Simulation summary

Ba2InGaO5 in Cmc21 was studied in DFT (r2SCAN), where its mean atomic volume equals 15.9 Å^3/atom. Within DFT (r2SCAN), the La-Pd-Cu-In compound La3PdCu2In3 in P-62m is found to have a mean atomic volume of 23.9 Å^3/atom. Within DFT (r2SCAN), the Ti-V-Co compound Ti5VCo6 in Immm is found to have a mean atomic volume of 13.1 Å^3/atom. the La-Co-Rh-Pd compound La6CoRh2Pd in R3 was studied in DFT (r2SCAN), where its mean atomic volume equals 29.2 Å^3/atom. ZrTiC in Pmmn was studied in DFT (r2SCAN), where its mean atomic volume equals 15.3 Å^3/atom. Within r2SCAN+U, A-site-ordered perovskite LaCu3Mn4O12 is found to have a mean atomic volume of 9.8 Å^3/atom. La6Cu8P8O3 in C222 was studied in DFT (r2SCAN), where its mean atomic volume equals 17.1 Å^3/atom. the La-Mn-Ga compound LaMnGa6 in P4/mmm was studied in DFT (r2SCAN), where its mean atomic volume equals 19.0 Å^3/atom. Within DFT (r2SCAN), AgCO3 in C2/c is found to have a mean atomic volume of 11.7 Å^3/atom. Within r2SCAN+U, FeV3Sb2(PO4)6 in P1 is found to have a mean atomic volume of 13.1 Å^3/atom. Within r2SCAN+U, Co2O(PO4) in C2/c is found to have a mean atomic volume of 10.8 Å^3/atom. In the lab, K3NaW2O8 (C2/c) shows a volume of 17.39 Å³/atom (293 K, diffraction). Within DFT (r2SCAN), potassium sodium tungsten oxide (K3NaW2O8) in C2/c is found to have a mean atomic volume of 17.1 Å^3/atom. Measurements on CaGa4O7 (C2/c) find a volume of 13.36 Å³/atom (diffraction). calcium gallium oxide (CaGa4O7) in Pmn2_1 was studied in DFT (r2SCAN), where its mean atomic volume equals 14.2 Å^3/atom. AlAsBr6 in C2/m was studied in r2SCAN+rVV10, where its mean atomic volume equals 32.0 Å^3/atom. Within r2SCAN+rVV10, thallium magnesium plutonium sulfide (Tl3MgPu2S6) in C2/m is found to have a mean atomic volume of 25.3 Å^3/atom. Ti3RhPtIn3 in P-6 was studied in DFT (r2SCAN), where its mean atomic volume equals 17.8 Å^3/atom. Within DFT (r2SCAN), the Y-Pt-Ga compound Y3PtGa3 in C2/m is found to have a mean atomic volume of 22.1 Å^3/atom. Within r2SCAN+rVV10, C6H6N9Na3O3 in P-62c is found to have a mean atomic volume of 10.6 Å^3/atom. the Ba-Sr-Ga compound Ba2SrGa in P4/mmm was studied in DFT (r2SCAN), where its mean atomic volume equals 47.0 Å^3/atom. cesium uranium molybdenum oxide (Cs2U3MoO12) in R-3m was studied in r2SCAN+U, where its mean atomic volume equals 18.4 Å^3/atom. Within DFT (r2SCAN), NaSr2AcO4 in P2/m is found to have a mean atomic volume of 17.2 Å^3/atom. Ba2BiCu3O6 in P4/mmm was studied in DFT (r2SCAN), where its mean atomic volume equals 15.1 Å^3/atom. Within DFT (r2SCAN), YAlS3 in R-3 is found to have a mean atomic volume of 21.1 Å^3/atom. Within r2SCAN+rVV10, tetradymite (Bi14Te13S8) in R-3 is found to have a mean atomic volume of 31.8 Å^3/atom.